Ti4TaCo3 (P4/mmm), uniaxial ε_[110] = +1.6%, ε_⊥ = 0; GGA-PBEsol; lowest optical phonon at the zone centre (negative if imaginary): 64.31 cm⁻¹
TiNb2V2N5 (P3m1); r²SCAN; density: 6.931 g/cm³; mean distance to the nearest neighbour: 2.123 Å; lattice constant a: 2.861 Å; lattice constant c: 13.71 Å; mean distance from the V site to its 6 nearest neighbours: 2.094 Å
Rb3AuBr2 (I4/mmm); AM05; formation energy: -1.21 eV/atom
orthorhombic tridymite (SiO2) (C2221), external pressure of 1.5 GPa; HSE06; volume: 14.4 Å³/atom [lab value: SiO2 (C2221) at ambient pressure: volume = 15.08 Å³/atom (diffraction)]
Ag3Al5 (Amm2); r²SCAN; volume: 16.4 Å³/atom
Al3N2As (P3m1); MACE-MPA-0 (machine-learned potential) (remark: without LO-TO splitting); highest zone-center phonon: 771 cm-1
KNa2SbSeS3 (Cm); GW (G0W0 from r2SCAN); calculated smallest direct gap: 3.871 eV
BaSrLa2Au8 (Immm); GGA-PBEsol; density of states within about 0.4 eV of the Fermi level: 0.566 states/eV per atom